First-principles data

## CsRbNaAlH6 (F-43m), (001) in-plane biaxial strain of +1%
SCAN results
mean atomic volume: 15.0 A^3/atom

## CaMg3Ta2N6 (P1), on the lattice of CaMg3As2N6
r2SCAN results
remark: without LO-TO splitting
ω_max(Γ): 938 1/cm

## AcCuOTe (P4/nmm), (001) in-plane biaxial strain of +2%
PBEsol+U+SOC results
computed Eg (direct): 1.133 eV

## Ca4ClF3At4 (I-42m)
mBEEF results
remark: doubtful: it includes the strain energy of another functional's geometry
E_f: -2.77 eV atom⁻¹

## TiNi2In (Fm-3m)
PBEsol results
mean atomic volume: 13.7 A^3/atom

## B2 VRu (Pm-3m)
SCAN+rVV10 results
mean atomic volume: 13.1 A^3/atom
expt.: volume 13.50 Å³/atom (diffraction)

## Rb2ZrCl6 (R-3), (11-20) in-plane biaxial strain of +1.2%
r2SCAN+D3(BJ) results
min. optical phonon freq. at Γ (imag. as negative): 14.82 1/cm

## CaCuGeH (P4/nmm)
PBEsol results
density of states N(E) averaged over approximately EF ± 0.2 eV: 0.333 states/eV per atom
G_VRH: 31.77 GPa
VRH-averaged elastic modulus E: 80.37 GPa
C11: 122.4 GPa
C12: 24.50 GPa
C13: 38.00 GPa

## Ba2TaNO3 (Cmcm)
r2SCAN results
remark: doubtful: two programs disagree under PBEsol
min. optical phonon freq. at Γ (imag. as negative): -59.62 1/cm

## NbTiB4 (P6/mmm)
r2SCAN results
ρ(300 K): 5.9 micro-ohm cm

## ordered BeZnS1.5Te0.5 (Amm2), at 4 gigapascals
r2SCAN results
unit cell dimension a: 3.708 angstrom
b lattice parameter: 7.350 angstrom
lattice constant c: 10.60 angstrom
crystal density: 4.282 g cm⁻³
average nearest-neighbor distance: 2.197 angstrom
⟨d⟩ from the Be site to its 4 NNs: 2.199 angstrom

## SnHgS2 (P3m1), +1% axial strain in the [11-20] direction
PBEsol results
remark: doubtful: it relaxed to a cell whose proportions differ from the given one's by over 8%
mean atomic volume: 26.5 A^3/atom

## Fe2Co (I4/mmm)
PBEsol results
magnetization M: 2.30 μB/atom

## NbZn2Ga (P4/mmm), -1.5% axial strain in the [100] direction
HSE06 results
computed band gap: 0.00 eV

## HgZn2SeTe2 (Imm2), +0.5% uniaxial strain along [010]
HSE06 results
min. optical phonon freq. at Γ (imag. as negative): 31.03 1/cm

## Sc2PdAg (Fm-3m)
vdW-DF2 results
density of states N(E) averaged over approximately EF ± 0.2 eV: 0.920 states/eV per atom
average vF: 4.042 10⁵ m/s

## ordered In0.8Al0.2Sb (I-4)
PET-MAD-S 1.6 (machine-learned potential) results
mean atomic volume: 33.8 A^3/atom

## TlPbGaF6 (P3)
HSE06 results
remark: doubtful: it relaxed to a cell whose proportions differ from the given one's by over 8%
computed Eg (direct): 6.162 eV

## NaGeH3 (P21/m)
r2SCAN+D3(BJ)-ATM results
mean atomic volume: 13.4 A^3/atom

## Hf2Zr4Ni3Ru3 (I4/mmm)
r2SCAN results
crystal density: 9.913 g cm⁻³
average nearest-neighbor distance: 2.771 angstrom
unit cell dimension a: 4.557 angstrom
lattice constant c: 19.38 angstrom
average nearest-neighbor distance around Ru (CN = 8): 2.793 angstrom
average nearest-neighbor distance around Ni (CN = 8): 2.794 angstrom

## LaZrPO6 (P312)
MACE-MPA-0 (machine-learned potential) results
incompressibility: 141 GPa

## Rb2V2Br3Cl3 (Pm)
r2SCAN results
remark: not the ground state
lattice parameter β (conventional cell): 119.3 °

## alpha′-Ag3In (Pm-3m), +1% axial strain in the [111] direction
PET-OMAD-S (machine-learned potential) results
remark: without LO-TO splitting
ω_max(Γ): 157 1/cm

## Ta8Ir (I4/mmm), using the V8Ir cell parameters
PBEsol results
remark: without LO-TO splitting
ω_max(Γ): 273 1/cm